* magnesium germanium nitride in P3m1, No. 156, external pressure of 4 GPa: DFT (PBE) calculated band gap 0.40 eV [measured: MgGeN2 (Pna21): band gap 4.28 eV (film, optical transmittance)]